{"formula": "vacancy-ordered double perovskite Cs2TiCl6", "xc": "PBE0", "computed direct gap Eg,dir [eV]": 4.412}
{"formula": "Na2FeO4", "sg": "Cmcm", "case": "-2.4% biaxial strain in the (001) plane, other dimensions held", "xc": "r2SCAN", "largest on-site spin moment [Bohr magnetons]": 1.295}
{"formula": "CuWO4", "sg": "P-1", "case": "-1.5% biaxial strain in the (010) plane", "xc": "PBE", "distance from Cu to its farthest first-shell neighbor [Å]": 1.990, "out-of-plane strain ε⊥ for the (010) orientation [%]": 1.026}
{"formula": "TiGeO4", "sg": "Pnc2", "xc": "HSE03", "computed direct gap Eg,dir [eV]": 3.949}
{"formula": "CaCl2", "sg": "Fm-3m", "case": "+1% biaxial strain in the (001) plane", "experiment": "unstrained CaCl2 (Pnnm): volume = 28.09 Å³/atom (diffraction)", "xc": "AM05", "cell volume per atom [Å^3/atom]": 25.3}
{"formula": "wurtzite GaP", "sg": "P63mc", "experiment": "GaP (P63mc): band gap = 2.19 eV (nanostructure, film, 10 K, photoluminescence excitation)", "xc": "GW (G₀W₀@PBE)", "computed energy gap [eV]": 2.04}
{"formula": "CSi3", "sg": "P-4m2", "xc": "r2SCAN", "elastic constant C44 [GPa]": 126.2}
{"formula": "PdS2", "sg": "P-3m1", "xc": "PBEsol", "electronic density of states near the Fermi level (within about 0.2 eV) [states/eV per atom]": 0.318, "Fermi-surface average of vF [10⁵ m/s]": 4.276}
{"formula": "Ge3Si5", "sg": "Amm2", "case": "+1.5% biaxial strain in the (001) plane", "xc": "WC", "computed energy gap [eV]": 0.20}
{"formula": "MgCdNF", "sg": "P3m1", "case": "at 3 GPa", "xc": "LDA", "remark": "doubtful", "wavenumber of the lowest-lying optical phonon at the Brillouin zone centre (negative if imaginary) [cm^-1]": 69.39}
{"formula": "ZrSi7C8", "sg": "Pm", "xc": "TPSS", "remark": "doubtful: it includes the strain energy of another functional's geometry", "formation energy from the elements [eV atom⁻¹]": -0.23}
{"formula": "KCd13", "sg": "Fm-3c", "experiment": "volume = 23.39 Å³/atom (diffraction)", "xc": "PET-OMat-S (machine-learned potential)", "cell volume per atom [Å^3/atom]": 25.0}
{"formula": "Cs2ZrCl3I3", "sg": "R3m", "xc": "rSCAN", "remark": "doubtful: it includes the strain energy of another functional's geometry", "formation energy from the elements [eV atom⁻¹]": -1.92}
{"formula": "Al4Se3S", "sg": "P3m1", "case": "-0.5% biaxial strain in the (0001) plane", "xc": "GW (G₀W₀@PBE)", "computed energy gap [eV]": 2.14}
{"formula": "MgZnO2", "sg": "R3m", "case": "-0.8% biaxial strain in the (0001) plane", "experiment": "MgZnO2 (alloy, P63mc): band gap = 4.5 eV (film)", "xc": "HSE06@PBE", "computed energy gap [eV]": 3.36}
{"formula": "SnGeO2", "sg": "P4/nmm", "case": "-0.8% biaxial strain in the (001) plane", "xc": "rev-vdW-DF2", "direction-averaged hole mass mh (harmonic mean) [mₑ]": 1.203, "strain energy per atom [meV per atom]": 1.494, "mean in-plane stress (negative in compression) [GPa]": -1.629}
{"formula": "Cr3PtN", "sg": "Pm-3m", "case": "spins ferromagnetic", "xc": "rSCAN", "electronic density of states near the Fermi level (within about 0.4 eV) [states/eV per atom]": 0.874, "spin polarisation near the Fermi level [%]": 55.79, "largest on-site spin moment [Bohr magnetons]": 2.071}
{"formula": "CaPbTi2O6", "sg": "P4/mmm", "xc": "GW (G₀W₀@PBE)", "computed direct gap Eg,dir [eV]": 3.259}
{"formula": "Co2InSb", "sg": "C2/m", "case": "-4.5% biaxial strain in the (100) plane, other dimensions held", "xc": "vdW-DF-C09", "electronic density of states near the Fermi level (within about 0.2 eV) [states/eV per atom]": 0.810}
{"formula": "corundum V2O3", "sg": "R-3c", "case": "+2.4% uniaxial strain along [0001]", "xc": "LDA", "magnetization M [μB per atom]": 0.42}
{"formula": "AlCu", "sg": "Imma", "experiment": "AlCu (C2/m): volume = 14.03 Å³/atom (diffraction)", "xc": "EAM (force field)", "cell volume per atom [Å^3/atom]": 14.5}
{"formula": "TaW5N6", "sg": "Cm", "xc": "PET-OMat-S (machine-learned potential)", "formation energy from the elements [eV atom⁻¹]": -0.38}
{"formula": "Lu4PN3", "sg": "Pm-3m", "xc": "PBEsol", "remark": "doubtful", "polycrystalline longitudinal sound velocity [km s⁻¹]": 5.178, "polycrystalline shear wave velocity [km s⁻¹]": 3.254, "θD from elastic constants [K]": 434.0}
{"formula": "Ga3ScO6", "sg": "R32", "xc": "MACE-MPA-0+D3(BJ) (machine-learned potential)", "cell volume per atom [Å^3/atom]": 10.3}